1. RbHg3CoF9 (P-6c2): r2SCAN largest atomic spin magnetic moment 2.850 μ_B
2. CdPd2CoZr8 (P4/mmm): PBE largest atomic spin magnetic moment 0.850 μ_B
3. VTi3O8 (Cm), (001) in-plane biaxial strain of +1%: PBEsol largest atomic spin magnetic moment 0.658 μ_B, elastic strain energy 2.553 meV/atom, average of the two in-plane principal stresses (tension taken as positive) 3.461 GPa
4. Li2Cr3NbO8 (R-3m), on the lattice of Li2Ti3NbO8: revPBE largest atomic spin magnetic moment 2.834 μ_B
5. Mn2SeTe (P2/m), -1.5% uniaxial strain along [001]: PBEsol largest atomic spin magnetic moment 4.229 μ_B
6. Mn2Cu3AgF12 (Cmmm): r2SCAN largest atomic spin magnetic moment 4.370 μ_B
7. MnCdTe2 (R3m): PBE (remark: not the ground state) largest atomic spin magnetic moment 4.303 μ_B, energy difference ΔE with respect to the P-3m1 phase -112.6 meV/atom
8. Ga3PbCo3Mn (R3), (0001) in-plane biaxial strain of +1%: PBEsol largest atomic spin magnetic moment 3.032 μ_B, elastic strain energy 1.143 meV/atom, average of the two in-plane principal stresses (tension taken as positive) 1.150 GPa
9. GdYBr6, sheet: LDA largest atomic spin magnetic moment 6.902 μ_B
10. VNb3S4Se4 (P-3m1), +2% biaxial strain in the (0001) plane, other dimensions held: PBE+D3(BJ) (remark: doubtful) largest atomic spin magnetic moment 0.818 μ_B
11. CdNi2S2O10 (Fddd): r2SCAN largest atomic spin magnetic moment 1.650 μ_B
12. MnNa5F8 (C2/m): PBE+U largest atomic spin magnetic moment 3.830 μ_B
13. MoY2N2O2 (P-6m2), pressure: 2.5 GPa: HSE06 largest atomic spin magnetic moment 0.827 μ_B
14. MnCa6N5 (P6_3/mcm), opposite spins on successive (0001) layers: PBE largest atomic spin magnetic moment 1.718 μ_B
15. PbEuTe2 (R-3m), uniaxial strain ε = +1.6% along [0001]: PBE largest atomic spin magnetic moment 6.640 μ_B, elastic strain energy 0.900 meV/atom, uniaxial tensile stress (negative in compression) 0.572 GPa
16. FeAgLiO2 (C2/c): PBE+U largest atomic spin magnetic moment 3.710 μ_B
17. PtTiSe2Te2 (P-3m1), pressure: 4 GPa: HSE06 largest atomic spin magnetic moment 0.325 μ_B
18. Mn2Bi3Sb3O14 (R-3m): r2SCAN largest atomic spin magnetic moment 4.550 μ_B
19. CrCuO2 (C2/m): PBEsol largest atomic spin magnetic moment 2.262 μ_B [measured: CrCuO2 (R-3m): ordered moment = 2.8 μB (single crystal, for Cr, 5 K, neutron diffraction)]
20. V2CoAg2O7 (P-42_1m): PBE+U largest atomic spin magnetic moment 2.680 μ_B
21. NbCrO4 (Cmmm): LAK largest atomic spin magnetic moment 2.843 μ_B
22. CoMgGeO4 (Imma): LDA largest atomic spin magnetic moment 2.482 μ_B
23. Sn2ZnCuO6 (R3), pressure: 8 GPa: HSE06 largest atomic spin magnetic moment 0.700 μ_B
24. V3Y2Na2O10 (I4/mmm): PBE+U largest atomic spin magnetic moment 1.000 μ_B
25. MnBr2 (C2/m), (001) in-plane biaxial strain of -0.8%: MS2 largest atomic spin magnetic moment 4.472 μ_B [measured: unstrained MnBr2 (CdI2 type, P-3m1): ordered moment = 5 μB (for Mn)]
26. MnSrO3 (P6_3/mmc), using the BaMnO3 cell parameters: r2SCAN largest atomic spin magnetic moment 2.834 μ_B [measured: unstrained MnSrO3 (cubic, Pm-3m): ordered moment = 2.6 μB (for Mn, 77 K)]
27. W2CoNaO8 (P2/c): r2SCAN largest atomic spin magnetic moment 3.040 μ_B
28. PtCrRb4F12 (R-3m), using the K4CrPtF12 cell parameters: HSE06 largest atomic spin magnetic moment 1.727 μ_B
29. Cu5MnO4 (Aea2): r2SCAN largest atomic spin magnetic moment 4.350 μ_B
30. SnIn2CuO6 (P-6m2), pressure: 20 GPa: r2SCAN+rVV10 largest atomic spin magnetic moment 0.727 μ_B
31. PbAgGd (P6_3/mmc), using the GdCuPb cell parameters: PBEsol largest atomic spin magnetic moment 6.966 μ_B
32. cubic NiRbF3 (Pm-3m): LDA largest atomic spin magnetic moment 1.429 μ_B